PBE0@PBE gives Ba$_{3}$Sn$_{2}$ (No. 96) a theoretical direct gap E$_{g}$,dir of 1.618 eV.
rev-vdW-DF2 gives PtPdSe$_{4}$ (No. 14) ((001)-plane biaxial strain: +1%) a lattice constant a of 5.846 Å, a b-axis length of 5.983 Å, a cell length c of 7.597 Å, a ρ$_{calc}$ of 7.717 g/cm^3, an average distance from each atom to its closest neighbor of 2.456 Å and a min. Se–1NN distance of 2.446 Å.
DFT-PBE gives X1-Lu$_{2}$SiO$_{5}$ ((001)-plane biaxial strain: -1.5%) an electron effective mass m* of 0.50 m0.
Measurements on Mg0.5Zn0.5O (alloy, P63mc) find a band gap of 4.5 eV (film). HSE06@PBE gives ordered Mg$_{0.5}$Zn$_{0.5}$O (No. 156) ((0001)-plane biaxial strain: +1.5%, cell clamped out of plane) a theoretical band gap of 3.49 eV.
DFT-PBEsol predicts that HfZrTi$_{2}$O$_{8}$ (No. 21) (uniaxial strain ε = +1.6% along [001]) has an electron effective mass m* of 0.74 m0.
DFT-PBE predicts that CaSi$_{6}$N$_{8}$ (No. 44) has a theoretical band gap of 3.21 eV.
DFT-PBEsol gives HfW$_{2}$Mo$_{3}$N$_{6}$ (No. 164) (under 8 GPa) a volume of 9.9 A^3/atom.
PBE+U predicts that LiV$_{2}$Bi$_{3}$O$_{8}$ (No. 8) has a maximum local spin moment of 2.650 Bohr magnetons.
DFT-PBE predicts that ScY$_{3}$O$_{6}$ (No. 164) has a ΔH$_{f}$ of -3.39 eV/atom.
optB88-vdW predicts that CsFe$_{2}$SiAs (No. 107) (collinear AFM, moments changing sign from one (001) plane to the next) (remark: doubtful: it includes the strain energy of another functional's geometry) has a relative energy vs. the run started from ferromagnetic order of -1.86 meV per Fe atom.
Experiment gives Si0.5Ge0.5 (diamond-type random alloy, Fd-3m) a highest zone-centre phonon of 490 cm⁻¹ (film, 300 K, Raman scattering). DFT-r2SCAN predicts that ordered Si$_{0.5}$Ge$_{0.5}$ (No. 40) (uniaxial strain ε = +1.6% along [100]) (remark: without LO-TO splitting) has an ω$_{max}$(Γ) of 472 cm-1.
CHGNet 0.3.0 (machine-learned potential) gives MnCoB$_{2}$ (No. 31) (uniaxial strain ε = +2.4% along [001]) a total energy per atom referenced to zero strain of 2.244 meV per atom and a longitudinal stress in uniaxial tension (+) or compression (−) of 3.728 GPa.
DFT-r2SCAN predicts that NaLaZr2O6 (Imm2) has a ΔH$_{f}$ of -3.51 eV/atom.
SevenNet-0 (machine-learned potential) gives Ba$_{2}$H$_{3}$NO$_{6}$ (No. 189) ((0001)-plane biaxial strain: +3.6%, cell clamped out of plane) a total energy per atom referenced to zero strain of 11.04 meV per atom and a mean in-plane normal stress in the tension-positive convention of 3.215 GPa.
DFT-r2SCAN gives BiRu$_{2}$AlO$_{6}$ (No. 146) a density of states within about 0.2 eV of the Fermi energy of 0.840 states/eV per atom.
r²SCAN+D3(BJ) gives ordered MoSe$_{0.75}$S$_{1.25}$ (No. 8) ((100)-plane biaxial strain: -1.2%) (remark: doubtful) an electron effective mass m* of 0.56 m0.
In experiments on unstrained C (diamond, Fd-3m), the band gap is 5.5 eV (300 K). PBE+D3(BJ) gives cubic diamond (C) ((001)-plane biaxial strain: +1%) a theoretical band gap of 3.85 eV.
PBE+U gives AuFeV$_{2}$O$_{8}$ (No. 11) a lattice constant a of 6.546 Å, a b-axis length of 3.794 Å, a cell length c of 12.25 Å and a conventional unit-cell parameter β of 105.5 degrees.
PET-OMAD-S (machine-learned potential) gives ordered Sn$_{0.25}$Ge$_{0.75}$S (No. 65) a K$_{0}$ of 66 GPa.
SCAN gives Fe2OF3 (Cmcm) (remark: not the ground state; doubtful) a density of states within about 0.4 eV of the Fermi energy of 0.526 states/eV per atom and a spin polarisation near the Fermi level of -99.97 %.
DFT-HSE06 predicts that a 2D form of PtO$_{2}$ has a VBM depth below vacuum of 8.35 eV.
DFT-PBEsol gives Mg$_{6}$S$_{4}$SeTe (No. 156) a lattice constant a of 4.122 Å, a cell length c of 20.13 Å, a ρ$_{calc}$ of 2.695 g/cm^3 and an average distance from each atom to its closest neighbor of 2.480 Å.
DFT-PBE gives FeLi$_{3}$ (No. 221) a magnetic moment of 0.61 μB per atom.
PET-OMAD-S (machine-learned potential) gives ordered Sc$_{0.6}$Ga$_{0.4}$N (No. 12) a ΔH$_{f}$ of -1.29 eV/atom.